Calculations on GeO (space group #19) with DFT-HSE06 yield a computed band gap of 1.64 eV. Calculations on OsPS (space group #14) with DFT-r2SCAN yield a computed band gap of 1.07 eV. With r2SCAN+U, we obtain for MnGaSbO5 (space group Pbam) a computed band gap of 0.73 eV. Calculations on Lu6WO12 (space group #148) with DD-RSH-CAM with spin-orbit coupling yield a computed band gap of 5.49 eV. With DFT-r2SCAN, we obtain for GaSb-I a computed band gap of 0.42 eV. Experimentally, GaSb (F-43m) has a band gap of 0.72 eV (zinc blende, 300 K, optical absorption). With DFT-HSE06, we obtain for CdGa10O16 (space group #160) a computed band gap of 3.65 eV. Calculations on Li2PdO3 (space group C2/m) with DFT-HSE06 yield a computed band gap of 3.20 eV. Experimentally, it has a band gap of 2.29 eV (UV-vis diffuse reflectance). Calculations on brownmillerite-type Sr2In2O5 with an optimally tuned hybrid with spin-orbit coupling yield a computed band gap of 3.03 eV. Calculations on Bi4As2S3 (space group P-3m1) with DFT-HSE06 (remark: without spin-orbit coupling) yield a computed band gap of 0.00 eV. Calculations on Li4Ti3Sn2O12 (space group #15) with DFT-HSE06 yield a computed band gap of 4.48 eV. Calculations on wurtz-stannite Li2CdGeS4 with DFT-r2SCAN yield a computed band gap of 2.83 eV. Experimentally, it has a band gap of 3.15 eV. Calculations on Cu2SnSe2S (space group Cc) with DFT-HSE06 yield a computed band gap of 0.36 eV. With DFT-HSE06, we obtain for GaSb3Se6 (space group #11) a computed band gap of 0.70 eV. With DD-RSH-CAM with spin-orbit coupling, we obtain for cubic ZnTe a computed band gap of 2.50 eV. When it is measured, the band gap is 2.26 eV (cubic, 300 K). Calculations on CdInSbTe (space group #160) with HSE06+D3 yield a computed band gap of 1.00 eV. With DD-r2SCANH with spin-orbit coupling, we obtain for Y3CuGeSe7 (space group #173) a computed band gap of 2.08 eV. Calculations on BeSiAsP (space group #9) with G0W0 with spin-orbit coupling yield a computed band gap of 1.93 eV. With r2SCAN+rVV10, we obtain for CuIn2AsTe2 (space group #9) a computed band gap of 0.22 eV. With r2SCAN+rVV10, we obtain for Sr2Bi2S5 (space group #164) a computed band gap of 1.40 eV. With DFT-HSE06, we obtain for Mg3BiSb (space group #156) a computed band gap of 0.42 eV. With evGW0, we obtain for ordered Mg0.25Zn0.75Te (space group #121) a computed band gap of 2.91 eV. Experiment gives Mg0.25Zn0.75Te (alloy, F-43m) a band gap of 2.4 eV (UV-vis-NIR transmittance). With DFT-HSE06, we obtain for Sc7Ru2Te2 (space group #44) a computed band gap of 0.00 eV. Calculations on Na3LiWO5 (space group #2) with DFT-HSE06 yield a computed band gap of 5.05 eV. Calculations on YSn2 (space group #65) with DFT-r2SCAN yield a computed band gap of 0.00 eV.